At the LDA level, LiYPCl in R3m ((0001)-plane biaxial strain: +1.5%) shows a mean electron effective mass of 0.80 m_e.
According to MACE-MPA-0 (machine-learned potential), Al4HfZrC5 in R3m has a bulk modulus of 194 GPa.
According to GGA-PBE, TaCd3 in Pm-3m has an elastic constant C44 of 61.44 GPa, a Poisson's ratio (Hill average) of 0.297, a longitudinal speed of sound in a polycrystal of 3.887 km/s, a transverse speed of sound in a polycrystal of 2.088 km/s and an elastic Debye temperature of 256.4 K.
At the GGA-PBEsol level, HfTaGeO6 in Imm2 (at 15 GPa) shows a density of states within about 0.2 eV of the Fermi level of 0.094 states/eV per atom.
At the r2SCAN+rVV10 level, a sheet of SnSSe (+0.8% biaxial strain in its plane) (remark: doubtful: the differences between the cells may be largely numerical noise or rounding) shows a mean electron effective mass of 0.34 m_e.
At the PET-OMat-S (machine-learned potential) level, KInSe2 in I-42d ((001)-plane biaxial strain: +1%) shows an energy relative to the unstrained cell of 0.667 meV/atom and a mean in-plane stress, positive in tension of 0.334 GPa.
According to r²SCAN, CsCl-type MgAu has a volume of 17.4 Å³/atom. In experiments on it, the volume is 17.31 Å³/atom (diffraction).
According to PBE0@PBE, a sheet of Sb3GaSe4Te2 (+6% biaxial strain in its plane) (remark: doubtful) has an electron affinity of 4.22 eV.
According to GGA-PBE, Ir3Ni5Ge2Si6 in Pm ((001)-plane biaxial strain: -2%) has a lattice constant a of 5.184 Å, a lattice constant b of 3.412 Å, a lattice constant c of 12.09 Å, a density of 9.196 g/cm³, a mean distance to the nearest neighbour of 2.335 Å and a shortest distance from Ni to its first shell of neighbours of 2.272 Å.
According to GGA-PBE, HfNbC2 in Fd-3m has a density of states within about 0.4 eV of the Fermi level of 0.305 states/eV per atom and an energy relative to the P4/mmm order of -17.70 meV/atom.
According to GGA-PBEsol, an atomically thin sheet of ZrSeTe has a work function of 4.97 eV.
At the revPBE level, CaSrTi2O6 in P4mm shows a hole mass (harmonic mean over directions) of 1.398 m_e.
At the r²SCAN level, Pd2GeIn in C222 (pressurized to 2.5 GPa) shows a volume of 17.0 Å³/atom.
According to HSE06@PBE, AgLiS in Cmcm (-2% biaxial strain in the (010) plane) has a calculated band gap of 2.13 eV.
At the PBE+D3(BJ) level, ordered In0.5Al0.5N in P3m1 (-1.5% uniaxial strain parallel to [0001]) shows a mean electron effective mass of 0.14 m_e.
At the optB88-vdW level, Zr3NiSi4 in Pm (pressurized to 7.5 GPa) shows a volume of 16.1 Å³/atom.
According to MACE-MPA-0 (machine-learned potential), Mg2LaNbO6 in C2/m has a volume of 13.9 Å³/atom.
According to GGA-PBE, HfNbCo2Si2 in Pmc21 has a density of states within about 0.4 eV of the Fermi level of 0.625 states/eV per atom.
At the GGA-PBEsol level, ZrTa5C6 in P2/m ((001)-plane biaxial strain: -1%) shows a longest distance from Ta to its first shell of neighbours of 2.235 Å and a strain normal to the (001) plane of 0.718 %.
At the HSEsol level, ordered GaTe0.5Se0.25S0.25 in P3m1 shows a calculated band gap of 1.00 eV.
According to GGA-PBE, InGa2PAs2 in Imm2 has a shear modulus (Hill average) of 37.09 GPa, a Young's modulus (Hill average) of 92.39 GPa, a Poisson's ratio (Hill average) of 0.246, a Vickers hardness (empirical estimate) of 5.600 GPa and a longitudinal speed of sound in a polycrystal of 4.734 km/s.
According to GGA-PBE, ordered TiPtSi0.5Ge0.5 in P-4m2 (+1.6% (001) biaxial strain, out-of-plane dimension fixed) has a mean distance to the nearest neighbour of 2.590 Å, a shortest distance from Pt to its first shell of neighbours of 2.567 Å and a longest distance from Pt to its first shell of neighbours of 2.633 Å.
At the PET-OMAD-S (machine-learned potential) level, Hf5Al2C3 in R-3m (-1.2% uniaxial strain along [11-20]) shows an energy relative to the unstrained cell of 1.762 meV/atom and a uniaxial stress, positive in tension of -3.022 GPa.
According to r²SCAN, HfVCN in R3m has a density of 10.19 g/cm³, a mean distance to the nearest neighbour of 2.152 Å, a lattice constant a of 3.096 Å, a lattice constant c of 15.04 Å and a mean distance from the V site to its 6 nearest neighbours of 2.140 Å.
At the GGA-PBEsol level, an atomically thin sheet of HfSn2S3Se3 shows a hole mass (harmonic mean over directions) of 0.209 m_e.
At the MS2 level, Ba2RuNbO6 in P4/mmm shows a net magnetic moment of 0.11 μB/atom.
According to vdW-DF, ordered Cd0.5Hg0.5I2 in P-4m2 has a lowest optical phonon at the zone centre (negative if imaginary) of 13.12 cm⁻¹.
At the r²SCAN level, CrB-type HfAl (pressurized to 5 GPa) shows a volume of 18.0 Å³/atom.
According to PW91, KCrSe2 in R-3m ((0001)-plane biaxial strain: +1.5%) has a net magnetic moment of 0.75 μB/atom. Measurements on unstrained KCrSe2 (R-3m) find a saturation moment per atom of 0.6825 μB (in a saturating field, 2 K, vibrating-sample magnetometry).
According to HSE06@PBE, spinel CdIn2O4 ((110)-plane biaxial strain: -1%) has a calculated band gap of 2.31 eV.
At the LDA level, hexagonal diamond Sn in P63/mmc shows a density of states within about 0.2 eV of the Fermi level of 0.054 states/eV per atom.
According to GW (G0W0@PBE), AlN in P63/mmc has a calculated band gap of 3.29 eV. Experiment gives AlN (wurtzite, P63mc) a band gap of 6.02 eV (298 K).